Calculated properties

Task: estimate the DFT-PBE result for a neutral cobalt-site vacancy in CoKO2 (I-4) (periodic cell with 32 atoms) (remark: doubtful: the moment doesn't fit the electron count, so bands are partly filled on this k-mesh).
Answer: net magnetic moment of the simulation cell (spin only) 6.076 Bohr magnetons and max. atomic spin moment ms 2.409 Bohr magnetons

Task: estimate the DFT-PBEsol result for the (11-20) Hg2STe surface (P3m1) (thickness t = 4.4 Å).
Answer: average nearest-neighbor distance 2.524 angstrom, height difference between the highest and lowest nuclei in the film 3.068 angstrom and minimum nearest-neighbour distance 2.447 angstrom

Task: estimate the HSE06@PBE result for the (11-20) AlGa3N4 surface (P3m1) (thickness t = 4.7 Å).
Answer: valence band maximum below the vacuum level 6.4 eV

Task: estimate the DFT-PBE result for the (100) CdPbTe2 surface (Pmn2_1) (thickness t = 4.6 Å).
Answer: theoretical minimum direct band gap 1.174 eV

Task: estimate the DFT-r2SCAN result for tellurium-site arsenic (site 5 of 6) in ZnHg2Te3 (P1) (1/12 substitution).
Answer: lattice parameter along the a axis 4.475 angstrom, cell length b 7.783 angstrom, cell parameter along the c axis 11.94 angstrom, mean distance between the dopant and its 4 nearest neighbours 2.535 angstrom and ΔV/V (per-atom volumes) -2.358 %

Q: What does DFT-PBEsol give for silicon-site manganese (next to 1 Ge and 3 Si) in SiGe (R3m) (+2.4% (0001) biaxial strain ({111} of the parent cubic lattice), 25% Mn-doped)?
A: The lattice parameter along the a axis is 8.044 angstrom, the cell parameter along the c axis is 9.284 angstrom, the mean distance between the dopant and its 4 nearest neighbours is 2.392 angstrom and the ΔV/V (per-atom volumes) is -2.647 %.

Q: What does PBE+D3(BJ) give for an isolated sheet of beta-GaSe (P6_3/mmc) (layer count 3)?
A: The theoretical VBM–CBM gap is 1.3 eV.
As measured, GaSe (P63/mmc) has a band gap of 2.3 eV (film, 3 layers, 77 K, scanning tunnelling spectroscopy).

Q: What does DFT-PBEsol give for Pd4Te3SeS4 (P1)?
A: The CBM effective mass is 0.47 m_e.